| Compound | Space group | System | Theory | Result | observed |
|---|---|---|---|---|---|
| Sc<sub>2</sub>InGaN<sub>4</sub> | P2/m | - | B3LYP | theoretical lowest direct bandgap 3.504 eV | - |
| TiW | Cmmm | - | DFT (LDA) | volume 15.2 Å³ per atom | - |
| MnMoN<sub>2</sub> | P-6m2 | under biaxial strain of +1% in the (11-20) plane | DFT-PBEsol | total magnetic moment per atom 0.00 μB per atom | - |
| silicon clathrate VIII | - | +2.4% uniaxial deformation along [001] | Stillinger-Weber (force field) | volume 22.7 Å³ per atom | unstrained Si (Fd-3m): volume = 20.02 Å³/atom (diffraction) |
| MnS | Fm-3m | - | SevenNet-0 (machine-learned potential) | volume 16.8 Å³ per atom | MnS (F-43m): volume = 21.95 Å³/atom (diffraction) |
| Ge3SiO8 | R-3 | - | GW (G0W0 from PBE) | theoretical lowest direct bandgap 3.147 eV | - |
| ZnReS<sub>4</sub> | P2/m | at a pressure of 3 GPa | DFT-PBE | N(E) within ~0.2 eV of E<sub>F</sub> 0.463 states/eV per atom | - |
| hexagonal MgCuO2 | P-6m2, hexagonal | (0001)-plane biaxial strain: -1% | DFT (LDA) | volume 10.4 Å³ per atom | - |
| BaSnO3 | Imma | - | PBE+rVV10L | volume 14.4 Å³ per atom | BaSnO3 (Pm-3m): volume = 13.87 Å³/atom (diffraction) |
| SrNi2As2 | I4/mmm | +1% biaxial strain in the (001) plane | DFT-PBE | wavenumber of the lowest-lying optical phonon at the Brillouin zone centre (negative if imaginary) -33.70 cm⁻¹ | - |
| rutile nickel fluoride | - | - | DFT-PBEsol | largest atomic spin magnetic moment 1.614 μ_B | ordered moment = 2 μB (tetragonal, for Ni, 23 K) |
| Pd<sub>3</sub>Nb<sub>2</sub>Se<sub>8</sub> | Pbam | at a pressure of 3 GPa | DFT-PBE | electron effective mass 0.50 mₑ | - |
| Hf<sub>4</sub>TiSi<sub>5</sub> | Immm | - | PET-OMat-S (machine-learned potential) | volume 18.7 Å³ per atom | - |
| cesium hexafluorotitanate | P-3m1 | under biaxial strain of -0.75% in the (0001) plane | PBE0 | theoretical energy band gap 7.93 eV | - |
| Al<sub>2</sub>PAs | R3m | - | PET-OMat-S (machine-learned potential) | volume 22.2 Å³ per atom | - |
| Sn<sub>2</sub>CO<sub>6</sub> | C222 | - | DFT-PBEsol | volume 16.4 Å³ per atom | - |